Computed values

According to PBE+D3(BJ), AlBNP (P$\bar{6}$m2, No. 187) (+0.75% (0001) biaxial strain) has a lowest optical phonon at the zone centre (negative if imaginary) of 51.97 cm⁻¹.

According to DFT (r2SCAN), FeTeS (Pmn2$_1$, No. 31) (sheared by +6.75% between the [001] and [100] axes) has a theoretical band gap of 0.65 eV.

According to DFT (PBE), CaMg$_4$Mn (P$\bar{6}$m2, No. 187) (remark: doubtful) has a mean distance to the nearest neighbour of 3.048 Å.

According to EAM (force field), Co$_3$Pt$_2$Ni$_3$ (Pm, No. 6) has a lowest optical phonon at the zone centre (negative if imaginary) of 66.60 cm⁻¹.

At the SevenNet-l3i5 (machine-learned potential) level, HfTi2Cr2N5 (R3m) shows a formation energy of -1.17 eV/atom.

At the PW91 level, PtSb$_2$ (Pa$\bar{3}$, No. 205) (with the lattice vectors of AuSb$_2$) shows a density of states within about 0.4 eV of the Fermi level of 0.304 states/eV per atom.

According to PBE+D3(BJ), VTaSe$_4$ (P$\bar{6}$m2, No. 187) (+0.8% (0001) biaxial strain) has a lattice constant a of 3.402 Å, a lattice constant c of 12.03 Å, a density of 7.542 g/cm³, a mean distance to the nearest neighbour of 2.548 Å, a shortest distance from Se to its first shell of neighbours of 2.506 Å and a longest distance from Se to its first shell of neighbours of 2.589 Å.

At the Stillinger-Weber (force field) level, Hg$_5$Se$_4$Te (I$\bar{4}$m2, No. 119) shows a bulk modulus of 49 GPa.

At the DFT (PBE) level, hexagonal diamond (C) (+1% (0001) biaxial strain) shows a lowest optical phonon at the zone centre (negative if imaginary) of 523.1 cm⁻¹.

According to DFT-LDA, an atomically thin sheet of Cu$_2$WS$_2$Se$_2$ (-0.8% in-plane biaxial strain) has a theoretical smallest direct gap of 1.704 eV.

At the PET-MAD-S 1.6 (machine-learned potential) level, zinc blende ZnTe shows a volume of 28.5 Å³/atom. Measurements on it find a volume of 28.22 Å³/atom (diffraction).

According to GW (G0W0 from PBE), In$_2$AlP$_2$As (P3m1, No. 156) has a theoretical smallest direct gap of 1.370 eV.

According to GFN1-xTB (tight binding), TaSi4C5 (P3m1) has an elastic constant C33 of 381.7 GPa and an elastic constant C44 of 71.07 GPa.

According to DFT (PBEsol), As$_2$AlN$_3$ (R3, No. 146) has a density of 4.625 g/cm³, a mean distance to the nearest neighbour of 1.902 Å, a lattice constant a of 6.185 Å, a lattice constant c of 14.23 Å and a mean distance from the As site to its 4 nearest neighbours of 2.160 Å.

According to DFT (PBE), MgLa$_4$Ni (F$\bar{4}$3m, No. 216) has a net magnetic moment of 0.00 μB/atom.

At the HSE03 level, an atomically thin sheet of Zr$_3$Se$_5$S shows an electron affinity of 4.99 eV.

At the DFT (PBE) level, CsGeI$_2$Br (Pmmm, No. 47) (at p = 1 GPa) shows a longest distance from I to its first shell of neighbours of 3.031 Å and a change in volume of -5.190 %.

At the PBE+D3(BJ) level, Bi2Pd (I4/mmm) shows a density of states within about 0.2 eV of the Fermi level of 0.395 states/eV per atom, a mean Fermi velocity of 9.041 10⁵ m/s, a shear modulus (Hill average) of 22.53 GPa, a Young's modulus (Hill average) of 61.11 GPa, an elastic constant C11 of 109.0 GPa and an elastic constant C12 of 64.60 GPa.

According to rVV10, CoNiSn$_2$ (Pmm2, No. 25) (+2.4% uniaxial deformation along [100], cell otherwise fixed) has a density of states within about 0.2 eV of the Fermi level of 0.631 states/eV per atom, a mean Fermi velocity of 2.799 10⁵ m/s, a spin polarisation near the Fermi level of -53.32 % and a largest spin moment on one atom of 0.477 μB.

At the DFT (r2SCAN) level, Zn$_2$SnGeO$_6$ (R3, No. 146) (+0.75% (0001) biaxial strain) shows a lattice constant a of 5.196 Å, a lattice constant c of 13.81 Å, a density of 6.450 g/cm³, a mean distance to the nearest neighbour of 1.954 Å, a shortest distance from Sn to its first shell of neighbours of 2.043 Å and a longest distance from Sn to its first shell of neighbours of 2.110 Å.

At the DFT (PBE) level, Cr2PtP (C2) shows a largest spin moment on one atom of 1.920 μB.

According to MACE-MPA-0 (machine-learned potential), TiNi$_2$Ag (Fm$\bar{3}$m, No. 225) has a volume of 13.7 Å³/atom.

According to DFT (PBEsol), ScTaSbP (P-6m2) (+1.2% uniaxial strain along [1-100]) has a volume of 19.3 Å³/atom.

At the DFT (PBE) level, In$_3$Cu$_5$O$_4$ (Pm, No. 6) shows a formation energy of -0.41 eV/atom.